Calculated properties

| formula | space group | case | theory | remark | result | measured |
|---|---|---|---|---|---|---|
| tetragonal Sr2NiWO6 | - | uniaxially strained by +1% along [001] | HSEsol | - | max. atomic spin moment m_s 1.727 Bohr magnetons | unstrained Sr2NiWO6 (tetragonal B-site ordered double perovskite, I4/m): ordered moment = 1.9 μB (for Ni, 1.5 K, neutron powder diffraction) |
| monoclinic Nb2SnSe6 | C2/m | - | r2SCAN-L | doubtful: it includes the strain energy of another functional's geometry | heat of formation -0.72 eV atom⁻¹ | - |
| tetragonal TiAgGe2 | P4/nmm | using the HfAgGe2 cell parameters | PBEsol | - | compression modulus 86 GPa | - |
| monoclinic NiPd2CuSn4 | C2/m | - | PBEsol | - | density of states N(E) averaged over approximately E_F ± 0.2 eV 0.464 states/eV per atom | - |
| rhombohedral Pb3ZnSTe3 | R3m | - | PBEsol | without LO-TO splitting | highest-frequency Γ mode without LO–TO splitting 317 cm⁻¹ | - |
| cubic Cu3Mg | Pm-3m | - | PBEsol | - | compression modulus 113 GPa | - |
| orthorhombic Fe5Co6Pb | Immm | - | MACE-MPA-0 (machine-learned potential) | - | frequency of the lowest Γ-point optical mode (negative values denote imaginary frequencies) 85.09 cm⁻¹ | - |
| trigonal Ir2Rh3Ag | P3m1 | uniaxially strained by +0.75% along [0001] | SCAN | - | calculated band gap 0.00 eV | - |
| SnSi2 | Pmna | +3% uniaxial strain along [010] | r2SCAN | - | mean atomic volume 24.4 Å³/atom | - |
| trigonal ordered Mg0.5Cd0.5Se | P3m1 | using the MgZnSe2 cell parameters | PBEsol | - | frequency of the lowest Γ-point optical mode (negative values denote imaginary frequencies) 17.08 cm⁻¹; average high-frequency dielectric constant 5.870; static refractive index n(0) averaged over directions 2.423 | - |
| InBi4Se7 | P-3m1 | - | r2SCAN+SOC | doubtful: it includes the strain energy of another functional's geometry | heat of formation -0.35 eV atom⁻¹ | - |
| SiGeO4 | I-4 | +5.4% shear strain between [100] and [001] | PBEsol | doubtful: two programs disagree under PBEsol | directional harmonic mean hole mass ⟨1/m_h*⟩⁻¹ 3.999 m0 | - |